With DFT-PBEsol, we obtain for L12 Al₃Ti a volume of 15.4 Å³ per atom.
With r²SCAN+rVV10, we obtain for Cu₃Na₃SeS₂ in Cmcm a volume of 21.9 Å³ per atom.
Calculations on BaTaNbO6 in P-3 with r²SCANh yield a volume of 15.6 Å³ per atom.
Calculations on NaGe3P3 in Pmc21 with r²SCAN+rVV10 yield a volume of 22.6 Å³ per atom. When it is measured, the volume is 22.51 Å³/atom (93 K, diffraction).